Compound & Symmetry & Case & Theory & Remark & Magnetic moment per atom [Bohr magnetons per atom] & experiment \\
\hline
NbV2Pb6 & C222 & - & DFT-LDA & - & 0.44 & - \\
Ni2Pt7 & Fmmm & - & SCAN+rVV10 & - & 0.40 & - \\
FeAlSn & I4mm & +2.25% (001) biaxial strain & vdW-DF-cx & - & 0.33 & - \\
V3S5Se & P3m1 & - & r2SCAN+rVV10 & - & 0.32 & - \\
Fe2CoPt2Ni3 & Pmmm & - & DFT (PBEsol) & - & 1.29 & - \\
CaMnF6 & Fm-3m & - & SCAN & - & 0.37 & - \\
FePd3Cu & Cmcm & - & r2SCAN meta-GGA & - & 0.83 & - \\
CaWMnP2 & I-4m2 & ε_[100] = -1%, uniaxial & DFT (PBEsol) & - & 0.45 & - \\
MnPd6In & Cmmm & - & EV93 & - & 0.59 & - \\
Fe7Pt & I4/mmm & - & vdW-DF2 & - & 2.34 & - \\
D022 VPt3 & - & - & r2SCAN-L & - & 0.21 & saturation moment per atom 0.025 μB (4.2 K, high-field magnetization to 150 kOe) \\
TaNbRuCo3 & R3m & - & DFT-LDA & - & 0.00 & - \\
La5V2O12 & C2/m & spins ferromagnetic & mBEEF & - & 0.05 & - \\
MnCoIn & I4mm & - & r2SCAN meta-GGA & - & 1.72 & - \\
MnCo4Pt & P2/m & ε_[100] = +1.5%, uniaxial & DFT (PBEsol) & - & 1.65 & - \\
ErAuAg4 & F-43m & - & r2SCAN meta-GGA & not the ground state & 0.46 & - \\